Simulation summary

1. BaOs2P2 (space group I4/mmm): GGA-PBE atomic volume 20.3 Å^3/atom
2. Zr4Cu7Ga4 (space group P-43m): r²SCAN atomic volume 15.3 Å^3/atom
3. θ-CuGa2: r²SCAN atomic volume 15.2 Å^3/atom [experiment: volume 15.59 Å³/atom (diffraction)]
4. Ac2Ru2Al (space group Cmce): r²SCAN atomic volume 23.7 Å^3/atom
5. BaZn2F6 (space group P-31m): r²SCAN atomic volume 15.4 Å^3/atom
6. BaCuSi (space group P213): r²SCAN atomic volume 24.1 Å^3/atom
7. CaY2CF4 (space group P-3m1): r²SCAN atomic volume 14.3 Å^3/atom
8. magnesium selenite (space group R-3): rev-vdW-DF2 atomic volume 13.2 Å^3/atom
9. ThGa3N (space group P4/nmm): r²SCAN atomic volume 19.9 Å^3/atom
10. lanthanum sulfofluoride (space group P4/nmm): r²SCAN+D4 atomic volume 18.9 Å^3/atom [experiment: volume 19.09 Å³/atom (diffraction)]
11. tetragonal LiYO2: rev-vdW-DF2 atomic volume 12.8 Å^3/atom [experiment: LiYO2 (P21/c): volume 12.87 Å³/atom (diffraction)]
12. Nb2TeSe2O13 (space group C2): HSE06+D3 atomic volume 14.1 Å^3/atom